With r2SCAN, we obtain for B2 CoAl (Pm-3m) (+2% uniaxial strain along [111]) a calculated band gap of 0.00 eV. As measured, unstrained CoAl (Pm-3m) has a band gap of 0 eV (metallic, no gap).
Calculations on SnS2 (#122) with GW (G0W0 from LDA) yield a calculated band gap of 2.62 eV. Experiment gives SnS2 (phase not stated) a band gap of 2.18 eV (bulk).
Calculations on ordered SrZr0.5Ti0.5O3 (#123) with HSE06 yield a calculated band gap of 3.83 eV.
With B3LYP, we obtain for CdCl2-type CoCl2 (+0.8% uniaxial strain along [11-20]) a calculated band gap of 3.95 eV. In experiments on unstrained CoCl2 (R-3m), the optical gap is 3.35 eV (single crystal, charge-transfer absorption edge).